Simulation summary

bixbyite In2O3 (Ia-3), +0.75% biaxial strain in the (111) plane
functional: GGA-PBEsol
mean atomic volume: 13 A^3/atom
lab value: unstrained In2O3 (Ia-3): volume 12.94 Å³/atom (diffraction)

SnIn₂GeTe₄ (P2/m)
functional: r²SCAN
mean atomic volume: 30 A^3/atom

Sn₄CuAuCo₂ (P3̄m1)
functional: HSE06
mean atomic volume: 18 A^3/atom

AlFeKH₆ (P312)
functional: HSE06
mean atomic volume: 10 A^3/atom